Computed values

According to WC, ZnMgSSe in P6_3mc, No. 186 has a formation energy per atom of -1.04 eV atom⁻¹.

According to SCAN, HgCd2SSe2 in Cmc2_1, No. 36 (remark: doubtful: it includes the strain energy of another functional's geometry) has a formation energy per atom of -0.53 eV atom⁻¹.

At the PET-OMat-S (machine-learned potential) level, Mo3MnGa2C2 in P3m1 shows a formation energy per atom of -0.16 eV atom⁻¹.

According to mBEEF, yttrium scandium telluride (YScTe4) in C2/m, No. 12 (remark: doubtful: it includes the strain energy of another functional's geometry) has a formation energy per atom of -1.19 eV atom⁻¹.

According to mBEEF, Ta5In11 intermetallic in P4mm, No. 99 (remark: doubtful: it includes the strain energy of another functional's geometry) has a formation energy per atom of 0.25 eV atom⁻¹.

At the MS1 level, Ni2CoSn intermetallic in F-43m, No. 216 (remark: doubtful: it includes the strain energy of another functional's geometry) shows a formation energy per atom of -0.12 eV atom⁻¹.

According to r2SCAN, Be12V intermetallic in I4/mmm, No. 139 has a formation energy per atom of -0.11 eV atom⁻¹.

At the HSE06 level, In5As3S3 in Pmm2, No. 25 shows a formation energy per atom of -0.47 eV atom⁻¹.

According to MS-B86bl, C23H12F3NO6S4 in P-1, No. 2 (remark: doubtful: it includes the strain energy of another functional's geometry) has a formation energy per atom of -0.27 eV atom⁻¹.

According to PBEsol, Mg3HfAu4 intermetallic in P4/mmm, No. 123 has a formation energy per atom of -0.57 eV atom⁻¹.

At the vdW-DF2 level, aluminum gallium selenide (AlGaSe2) in Cm, No. 8 (remark: doubtful: it includes the strain energy of another functional's geometry) shows a formation energy per atom of -0.74 eV atom⁻¹.

According to r2SCAN+rVV10, Ac2SeTeBr2 in P-3m1, No. 164 has a formation energy per atom of -2.08 eV atom⁻¹.

According to MACE-MPA-0 (machine-learned potential), yttrium scandium gallium nitride (Y2ScGaN4) in Fmmm, No. 69 has a formation energy per atom of -1.26 eV atom⁻¹.

According to PET-MAD-S 1.6 (machine-learned potential), ZrTaSiSn in P3m1, No. 156 has a formation energy per atom of -0.36 eV atom⁻¹.

According to TPSS, Mg4In3Ga intermetallic in P4/mmm, No. 123 has a formation energy per atom of -0.12 eV atom⁻¹.

At the RPA@r2SCAN level, barium lithium phosphide (BaLiP) in P6_3/mmc, No. 194 (remark: doubtful: it includes the strain energy of another functional's geometry) shows a formation energy per atom of -1.10 eV atom⁻¹.

Measurements on GaSe (P-6m2) find a formation enthalpy of -0.824 eV/atom (298 K). According to PET-OMat-S (machine-learned potential), gallium selenide (GaSe) in Fm-3m, No. 225 has a formation energy per atom of -0.37 eV atom⁻¹.

Experimentally, LaCu5 (P6/mmm) has a formation enthalpy of -75.7 kJ/mol, or -0.131 eV/atom (298 K). At the r2SCAN level, LaCu5 in F-43m shows a formation energy per atom of -0.09 eV atom⁻¹.

At the PBEsol level, hafnium tantalum tungsten carbide (Hf2TaWC4) in C2/m, No. 12 shows a formation energy per atom of -0.71 eV atom⁻¹.

According to r2SCAN, GdNiPb2 intermetallic in P4/nmm, No. 129 (remark: doubtful: it includes the strain energy of another functional's geometry) has a formation energy per atom of -0.33 eV atom⁻¹.

At the PET-OMat-S (machine-learned potential) level, CoAg6 in R-3m shows a formation energy per atom of 0.22 eV atom⁻¹.

At the optB88-vdW level, Y3ScGeBiS2 in Pm, No. 6 shows a formation energy per atom of -1.60 eV atom⁻¹.

According to PBEsol, In5AlP5Sb in Pmm2 has a formation energy per atom of -0.20 eV atom⁻¹.

At the LDA level, magnesium lead tin telluride (MgPb3Sn2Te6) in P3m1, No. 156 (remark: doubtful: it includes the strain energy of another functional's geometry) shows a formation energy per atom of -0.38 eV atom⁻¹.